Within r2SCAN, Ti₂Fe₂Ni₂GaAl (space group P4̄m2, No. 115) is found to have a maximum sphere-projected spin moment of 1.61 Bohr magnetons, an average spin splitting in the highest 1 eV of occupied states of 0.029 eV, an average spin splitting in the lowest 1 eV of unoccupied states of 0.020 eV and a min E(other magnetic orders) − min E(altermagnetic orders) of 0.1 meV per magnetic atom.
Within r2SCAN, Sc6Co2Bi (space group Immm) is found to have a maximum sphere-projected spin moment of 0.60 Bohr magnetons.
MnSb₂O₆ (space group C2/m, No. 12) was studied in r²SCAN+U, where its maximum sphere-projected spin moment equals 4.04 Bohr magnetons. Measurements on MnSb2O6 (trigonal chiral P321) find an ordered moment of 4.6 μB (for Mn, 2.6 K, neutron powder diffraction).
Within r²SCAN+U+rVV10, Fr2MnI4 (space group P21/m) is found to have a maximum sphere-projected spin moment of 4.49 Bohr magnetons.
YFe₂AsN (space group Cmcm, No. 63) was studied in r2SCAN, where its maximum sphere-projected spin moment equals 2.39 Bohr magnetons and its min E(other magnetic orders) − min E(altermagnetic orders) equals -10 meV per magnetic atom.
Within r²SCAN+rVV10, MnNbS₅ (space group P2₁/m, No. 11) is found to have a maximum sphere-projected spin moment of 3.20 Bohr magnetons.
Within r²SCAN+U, Sr3Hf2VO9 (space group C2/m) is found to have a maximum sphere-projected spin moment of 0.77 Bohr magnetons.
UNiAl (space group P6̄2m, No. 189) was studied in r2SCAN, where its maximum sphere-projected spin moment equals 1.95 Bohr magnetons.
Within r²SCAN+U, Sr₆Co₄O₁₃ (space group C2/m, No. 12) is found to have a maximum sphere-projected spin moment of 2.82 Bohr magnetons.
Within r2SCAN, Mo₃Mn₃Si₂ (space group R32, No. 155) is found to have a maximum sphere-projected spin moment of 2.60 Bohr magnetons.
Sc2Cr4Si3C3 (space group C2/c) was studied in r2SCAN, where its maximum sphere-projected spin moment equals 1.28 Bohr magnetons and its min E(other magnetic orders) − min E(altermagnetic orders) equals -46 meV per magnetic atom.
Mn₃Fe (space group Pmm2, No. 25) was studied in r2SCAN, where its maximum sphere-projected spin moment equals 3.70 Bohr magnetons.